DFT results

With r²SCAN, we obtain for CsCl-type zirconium cobalt (remark: not the ground state) a calculated band gap of 0.00 eV. Calculations on CuAgB₂S₄ in I-4, no. 82 (+2.4% biaxial strain in the (100) plane, other dimensions held) with r²SCAN yield a calculated band gap of 2.25 eV. With DD-r²SCANH, we obtain for alpha-beryllium monoxide (+2% uniaxial strain along [11-20]) a calculated band gap of 11.31 eV. As measured, unstrained BeO (wurtzite, P63mc) has a band gap of 10.6 eV. With SCAN, we obtain for AuGaSe2 in I-42d a calculated band gap of 0.00 eV. With HSE06, we obtain for In₃As₂Sb in P3m1, no. 156 a calculated band gap of 0.00 eV. Calculations on GaBPSb in I2₁2₁2₁, no. 24 with HSE06 yield a calculated band gap of 0.72 eV. With HISS, we obtain for Rh₂LiSi₂ in P4/mbm, no. 127 (on the lattice of Rh2PdSi2) a calculated band gap of 0.00 eV. With TASK, we obtain for Mg₂PbSiP₄ in I-4, no. 82 (on the lattice of Mg2PbSiAs4) a calculated band gap of 1.16 eV.